formula  space group  system  functional  calculated Eg (direct) [eV]  measured
wurtzite BP  P63mc  -2.4% uniaxial strain along [0001]  DFT-HSE06  3.516  BP (F-43m): smallest direct gap = 4.25 eV (film, photo- and electroreflectance)
ditantalum pentoxide  Fdd2  lattice fixed to that of V₂O₅  optB88-vdW  2.593  unstrained Ta2O5 (Amm2): band gap = 4.0 eV (powder, diffuse reflectance)